Calculated properties

tetragonal La2 Mn1 O6 Si1 (space group No. 123) by SCAN -> net spin moment 0.36 Bohr magnetons per atom
orthorhombic B10 Mn1 Zr2 (space group No. 55) by PBE -> net spin moment 0.00 Bohr magnetons per atom
tetragonal Co3 Mn3 Pt2 (space group No. 99), +2% (001) biaxial strain by LDA (remark: not the ground state) -> net spin moment 2.02 Bohr magnetons per atom
BaMn2P2O8 (space group P-3) by r2SCAN -> net spin moment 0.00 Bohr magnetons per atom
L12 Pt3Mn (space group No. 221) by TPSS -> net spin moment 1.07 Bohr magnetons per atom; vs experimental value: saturation moment per atom = 1.01 μB
CdNi2Nb2O9 (space group Cmc21) by r2SCAN -> net spin moment 0.21 Bohr magnetons per atom
monoclinic Cr1 I2 (space group No. 4), +4.5% biaxial strain in (010), no Poisson relaxation by HSE06 -> net spin moment 0.00 Bohr magnetons per atom
MnGaSe2Br (space group P2/m) by PBEsol (remark: not the ground state) -> net spin moment 0.95 Bohr magnetons per atom
monoclinic Al7 Fe1 O18 Sb4 (space group No. 3) by PBE+U -> net spin moment 0.17 Bohr magnetons per atom
KLiMn2O4 (space group Pmm2) by PBE -> net spin moment 1.00 Bohr magnetons per atom
rhombohedral Ni1 Rh1 (space group No. 166) by rVV10 -> net spin moment 0.61 Bohr magnetons per atom
cubic KMnF3 by PBE (remark: not the ground state) -> net spin moment 1.00 Bohr magnetons per atom
tetragonal Co1 Rh1 (space group No. 123), pressurized to 12 GPa by PBEsol -> net spin moment 0.88 Bohr magnetons per atom
NaTlMnO2 (space group P21/c) by PBE+U -> net spin moment 0.00 Bohr magnetons per atom
hcp Co by PBE -> net spin moment 1.56 Bohr magnetons per atom; vs experimental value: saturation moment per atom = 1.71 μB (hcp)
B20 MnSi (space group P213), +0.5% biaxial strain in the (001) plane by PBE -> net spin moment 0.49 Bohr magnetons per atom; vs experimental value: unstrained MnSi (B20, P213): saturation moment per atom = 0.2 μB (spontaneous moment per Mn; helimagnetic in zero field)
orthorhombic B7 Gd3 Mn1 (space group No. 63) by PBE+U -> net spin moment 1.92 Bohr magnetons per atom
orthorhombic F3 Fe2 O1 (space group No. 63), +1% (001) biaxial strain by LDA+U (remark: not the ground state) -> net spin moment 1.50 Bohr magnetons per atom
monoclinic As2 Cl2 Cr1 Nb1 (space group No. 10) by r2SCAN -> net spin moment 0.00 Bohr magnetons per atom
cubic Al3 N1 Ni1 (space group No. 221), lattice fixed to that of Fe3NiN by RPBE -> net spin moment 0.00 Bohr magnetons per atom
Sr2ZrRuO6 (space group I4/m) by PBEsol -> net spin moment 0.20 Bohr magnetons per atom
L21 Ni2MnSn, -0.75% (111) biaxial strain by PBEsol -> net spin moment 0.99 Bohr magnetons per atom; vs experimental value: unstrained Ni2MnSn (L2_1 Heusler, Fm-3m): saturation moment per atom = 1 μB (3 K, SQUID M(H) extrapolated from 7 T)
trigonal C1 Cr1 Fe1 N1 (space group No. 156), -2.4% (0001) biaxial strain by LDA -> net spin moment 0.48 Bohr magnetons per atom
rhombohedral Co1 Pd1 (space group No. 166), uniaxial strain ε = -1% along [0001] by PBEsol -> net spin moment 1.08 Bohr magnetons per atom; vs experimental value: unstrained Co1 Pd1 (Fm-3m): saturation moment per atom = 1.16 μB (extrapolated to 0 K and infinite field, magnetic induction)